{"compound": "Ba2Zn2PAsO", "space_group": "Cm", "method": "r2SCAN", "shortest interatomic distance [Å]": 2.081}
{"compound": "Al₅AsTeSe₃", "space_group": "Imm2, orthorhombic", "method": "r2SCAN", "V/N [A^3/atom]": 20.9}
{"compound": "Y2Co2Ga", "space_group": "Cmmm", "method": "MACE-MPA-0 (machine-learned potential)", "formation energy per atom [eV/atom]": -0.38}
{"compound": "calcium niobium platinum germanide Ca₂NbPt₃Ge₄", "space_group": "P4̄m2, tetragonal", "system": "neutral Pt_Ge (site 2 of 3), 30-atom cell, from the pure elements", "method": "optB88-vdW", "remark": "doubtful: it includes the strain energy of another functional's geometry", "ΔEf [eV]": 0.31}
{"compound": "Sn₂S₃Te", "space_group": "P3m1, trigonal", "system": "Al_Sn (next to 3 S and 3 Te), 1 in 8", "method": "rev-vdW-DF2", "DOS within ~0.4 eV of EF [states/eV per atom]": 0.264}
{"compound": "Sc₃Pt₂In intermetallic", "space_group": "P4/mmm, tetragonal", "method": "SG4", "remark": "doubtful: it includes the strain energy of another functional's geometry", "formation energy per atom [eV/atom]": -0.94}
{"compound": "BeP₂ (beryllium diphosphide)", "space_group": "P2₁/c, monoclinic", "system": "(001) surface, 6.9 Å film", "method": "HSEsol", "computed band gap [eV]": 1.87}
{"compound": "FePt4Pd4", "space_group": "I4/mmm", "system": "(110) surface, 17.4 Å film", "method": "r2SCAN", "surface energy σ [J/m²]": 1.78}
{"compound": "wolframite-type magnesium molybdate", "system": "(001) surface, 4.9 Å film", "method": "TM", "electron affinity [eV]": 3.71}
{"compound": "yttrium cobalt phosphide Y₂Co₁₂P₇", "space_group": "P6̄, hexagonal", "method": "HISS", "largest single-site spin moment (m_max) [Bohr magnetons]": 2.045}
{"compound": "MoSi7C8", "space_group": "I-4m2", "system": "Ge substituting for Si (site 1 of 2), 1 in 14", "method": "HSEsol", "DOS within ~0.4 eV of EF [states/eV per atom]": 0.019, "total spin magnetic moment of the cell [Bohr magnetons]": 4, "largest single-site spin moment (m_max) [Bohr magnetons]": 1.143}
{"compound": "yttrium osmium silicide YOs₂Si₂", "space_group": "I4/mmm, tetragonal", "system": "(100) surface, 8.2 Å film", "method": "LDA", "remark": "doubtful: it includes the strain energy of another functional's geometry", "surface energy σ [J/m²]": 2.74}
{"compound": "Tl₅F₃Br₂", "space_group": "C2/m, monoclinic", "method": "r2SCAN", "remark": "without LO-TO splitting", "highest optical phonon frequency at Γ [cm⁻¹]": 246}
{"compound": "wolframite-type NiMoO4", "space_group": "P2/c", "lab value": "NiMoO4 (C2/m): ordered moment = 1.45 μB (for Ni, 1.5 K, neutron powder diffraction)", "method": "SOGGA", "remark": "not the ground state", "largest single-site spin moment (m_max) [Bohr magnetons]": 1.495}
{"compound": "In2Si2O7", "space_group": "Fd-3m", "system": "H substituting for O (4-fold site), 1 in 28", "method": "r2SCAN", "substitutional energy [eV]": 5.91}
{"compound": "iridium silicide Ir₃Si", "space_group": "I4/mcm, tetragonal", "system": "Zn_Si, 1 in 8", "method": "r2SCAN-L", "DOS within ~0.4 eV of EF [states/eV per atom]": 0.677}
{"compound": "strontium iridium tin nitride Sr₅IrSnN₂", "space_group": "P4/mmm, tetragonal", "system": "neutral V_N, 36-atom cell", "method": "r2SCAN+D3(BJ)", "remark": "not the ground state", "DOS within ~0.4 eV of EF [states/eV per atom]": 0.323, "spin polarization near the Fermi level [%]": -1.42, "total spin magnetic moment of the cell [Bohr magnetons]": 7.825, "largest single-site spin moment (m_max) [Bohr magnetons]": 0.783}
{"compound": "NbTi₃C₂N₂", "space_group": "R3m, rhombohedral", "method": "PET-MAD-S 1.6 (machine-learned potential)", "bulk modulus K [GPa]": 251}
{"compound": "AuAsO₃", "space_group": "C2/m, monoclinic", "system": "(100) surface, 9.7 Å film", "method": "r2SCAN", "VBM depth below vacuum [eV]": 5.78}
{"compound": "Sc₃Te₂S₂", "space_group": "P1̄, triclinic", "system": "P_S, 1 in 10", "method": "HSE06", "DOS within ~0.4 eV of EF [states/eV per atom]": 0.223}
{"compound": "MgCuIn₄ intermetallic", "space_group": "I4/mcm, tetragonal", "system": "neutral Cu_In, 24-atom cell", "method": "HSE06", "DOS within ~0.4 eV of EF [states/eV per atom]": 0.304}
{"compound": "Fe₄Pd₅ intermetallic", "space_group": "I4/mmm, tetragonal", "system": "Cr_Fe, 1 in 12", "method": "r2SCAN", "remark": "doubtful: the result may have an error that comes from the set-up or the analysis", "substitutional energy [eV]": 0.22}
{"compound": "PdAsO₄", "space_group": "I4₁md, tetragonal", "system": "(110) surface, 9.2 Å film", "method": "r2SCAN+D3(BJ)-ATM", "surface energy σ [J/m²]": 0.50}
{"compound": "scandium zirconium nitride ScZr₂N₃", "space_group": "P3̄m1, trigonal", "system": "(101̄0) surface, 8.3 Å film", "method": "PBEsol", "computed band gap [eV]": 0.00}
{"compound": "PdAu₄Ag₄ intermetallic", "space_group": "I4/mmm, tetragonal", "method": "EAM (force field)", "bulk modulus K [GPa]": 139}
{"compound": "yttrium cobalt aluminum carbide YCo₂AlC", "space_group": "Cmcm, orthorhombic", "method": "LDA", "DOS within ~0.2 eV of EF [states/eV per atom]": 0.574}
{"compound": "Ir₂PdZn₄ intermetallic", "space_group": "I4/mmm, tetragonal", "system": "neutral Pdᵢ, 28-atom cell", "method": "vdW-DF", "DOS within ~0.4 eV of EF [states/eV per atom]": 0.263}
{"compound": "copper(II) aluminate spinel", "system": "Ir_Al, 6.25% Ir", "method": "r2SCAN+D3(BJ)", "remark": "doubtful: the cells may differ in a second way, such as a distortion that only some of them made, so their differences needn't come from the stated change", "DOS within ~0.4 eV of EF [states/eV per atom]": 0.345}
{"compound": "sodium gallium iodide Na₃GaI₄", "space_group": "I4/mmm, tetragonal", "system": "(100) surface, 9.6 Å film", "method": "WC", "computed direct band gap [eV]": 2.496}
{"compound": "La3MnGa3Ge2", "space_group": "P-62m", "method": "MACE-MPA-0 (machine-learned potential)", "remark": "not the ground state", "G_VRH [GPa]": 21.21, "modulus of elasticity (Hill average) [GPa]": 55.97, "elastic stiffness coefficient c11 [GPa]": 56.49, "elastic stiffness coefficient c12 [GPa]": 41.47, "elastic stiffness coefficient c13 [GPa]": 43.69, "elastic stiffness coefficient c33 [GPa]": 122.0}
{"compound": "titanium nitride Ti₄N", "space_group": "Cmmm, orthorhombic", "system": "neutral V_Ti (14-fold site), 30-atom cell, Ti-rich", "method": "AM05", "remark": "doubtful: it includes the strain energy of another functional's geometry", "ΔEf [eV]": 3.43}
{"compound": "Cs2NH5", "space_group": "Cm", "method": "PET-MAD-S 1.6+D3(BJ) (machine-learned potential)", "bulk modulus K [GPa]": 10}